Calculated properties

crystal	symmetry	case	theory	remark	result	experiment
PdIrV	P63/mmc	-	HSE06	-	bulk modulus 275 GPa	-
NbW2Ta2	I4mm	-	PBEsol	-	density of states within about 0.2 eV of the Fermi level 0.841 states/eV per atom; shear modulus (Hill average) 66.51 GPa; Young's modulus (Hill average) 182.8 GPa; elastic constant C11 363.1 GPa; elastic constant C12 183.4 GPa; elastic constant C13 181.9 GPa	-
ZnLiKTe2	I-4m2	-	PBEsol	-	shear modulus (Hill average) 11.17 GPa; Young's modulus (Hill average) 28.92 GPa; elastic constant C11 56.59 GPa; elastic constant C12 6.65 GPa; elastic constant C13 11.74 GPa	-
Sn8IrZn3	Pm-3m	-	MACE-MPA-0 (machine-learned potential)	-	shear modulus (Hill average) 10.88 GPa; Young's modulus (Hill average) 30.59 GPa; elastic constant C11 76.70 GPa; elastic constant C12 42.39 GPa; elastic constant C44 7.96 GPa; Poisson's ratio (Hill average) 0.405	-
Mg4Bi2AsPO12	Amm2	-	HISS+SOC	doubtful: it includes the strain energy of another functional's geometry	energy of mixing from Mg2BiPO6 and Mg2BiAsO6 in the Cmcm structure 3.515 meV/atom	-
wurtzite BeS	-	ε_biax = +1.5% in the (11-20) plane	SevenNet-l3i5+D3(BJ) (machine-learned potential)	-	energy relative to the unstrained cell 3.729 meV/atom; mean in-plane stress, positive in tension 2.795 GPa	-
GaPt2TiCa	I-4m2	-	LDA	-	calculated band gap 0.00 eV	-
VScO4	I41/amd	lattice parameters set to DyVO4 values	HSE06	-	calculated band gap 4.07 eV	unstrained VScO4 (I41/amd): optical gap = 3.49 eV (77 K, lowest band of the luminescence excitation spectrum)
RhCu2In	P4/mmm	-	r2SCAN	-	volume 14.2 Å³/atom	-
TiZn6Rh	Fm-3m	-	r2SCAN	-	volume 14.1 Å³/atom	-
ordered BeS0.5Se0.5	I-42d	under 4 GPa pressure	r2SCAN	-	volume 15.1 Å³/atom	-
Al2In3P3As2	R3m	-	r2SCAN	-	formation energy -0.47 eV/atom	-